| Compound | Space group | Case | Theory | V/N [A^3/atom] | experiment |
|---|---|---|---|---|---|
| Zr2Co2Li | Immm | -1% uniaxial strain along [010] | DFT (PBEsol) | 15.1 | - |
| RbGaHf2O6 (rubidium gallium hafnium oxide) | P4/mmm, tetragonal | +3% (110) biaxial strain | DFT (r2SCAN) | 15.0 | - |
| Rb2CoF4 (rubidium cobalt fluoride) | I4/mmm, tetragonal | -2% [110] uniaxial strain | DFT (PBEsol) | 16.2 | - |
| BePb3S4 | P-43m | - | DFT (r2SCAN) | 28.8 | - |
| MgS4Sc2 thiospinel | - | +1.5% [001] uniaxial strain | DFT (PBEsol) | 21.2 | unstrained MgS4Sc2 (Fd-3m): volume 21.43 Å³/atom (diffraction) |
| Nb3B2 (niobium boride) | P4/mbm, tetragonal | - | PET-MAD-S 1.6 (machine-learned potential) | 12.7 | - |
| Ba3HfTi2O9 (barium hafnium titanium oxide) | Amm2, orthorhombic | - | PET-OMat-S (machine-learned potential) | 14.1 | - |
| Hf-Al compound Hf5Al | P-62m, hexagonal | - | revTPSS | 20.6 | - |